Computed values

* Au4 Sb1 Sn1 (R3), at 6 GPa: r²SCAN lattice constant a 5.477 Å, lattice constant c 13.66 Å, density 14.44 g/cm³, mean distance to the nearest neighbour 2.822 Å, shortest distance from Sb to its first shell of neighbours 2.834 Å, longest distance from Sb to its first shell of neighbours 3.600 Å
* CdZnS2 (P3m1), -2.4% biaxial strain in the (0001) plane: PBE lattice constant a 3.906 Å, lattice constant c 6.727 Å, density 4.520 g/cm³, mean distance to the nearest neighbour 2.391 Å, shortest distance from Zn to its first shell of neighbours 2.341 Å, longest distance from Zn to its first shell of neighbours 2.383 Å
* N2 Ti1 Zr1 (P4/mmm), (110) plane strained biaxially by +1%: PBEsol lattice constant a 3.130 Å, lattice constant c 4.444 Å, density 6.375 g/cm³, mean distance to the nearest neighbour 2.198 Å, shortest distance from Zr to its first shell of neighbours 2.198 Å, longest distance from Zr to its first shell of neighbours 2.228 Å
* O8 Ta3 W1 (Immm), at 20 GPa: PBEsol lattice constant a 5.500 Å, lattice constant b 6.866 Å, lattice constant c 6.884 Å, density 10.92 g/cm³, mean distance to the nearest neighbour 1.954 Å
* Cd4 S1 Se3 (P-43m): PBEsol lattice constant a 6.008 Å, density 5.501 g/cm³, mean distance to the nearest neighbour 2.570 Å
* Cu2CdSnO4 (I4mm), at 10 GPa: r2SCAN+D3(BJ) lattice constant a 5.460 Å, lattice constant c 6.045 Å, density 7.782 g/cm³, mean distance to the nearest neighbour 2.027 Å, shortest distance from Cd to its first shell of neighbours 2.377 Å, longest distance from Cd to its first shell of neighbours 2.377 Å
* ScAuSi (P-6m2), -1.5% biaxial strain in the (0001) plane: r²SCAN lattice constant a 4.160 Å, lattice constant c 6.962 Å, density 8.595 g/cm³, mean distance to the nearest neighbour 2.581 Å, shortest distance from Si to its first shell of neighbours 2.467 Å, longest distance from Si to its first shell of neighbours 3.162 Å; vs experiment: unstrained ScAuSi (P-6m2): a = 4.212 Å (single crystal, single-crystal diffractometry)
* ZnSiO3 (R32), -1% biaxial strain in the (0001) plane: PBE lattice constant a 4.921 Å, lattice constant c 12.96 Å, density 5.186 g/cm³, mean distance to the nearest neighbour 1.846 Å, shortest distance from Si to its first shell of neighbours 1.795 Å, longest distance from Si to its first shell of neighbours 1.857 Å; vs experiment: unstrained ZnSiO3 (amorphous): density 3.86 g/cm³ (glass)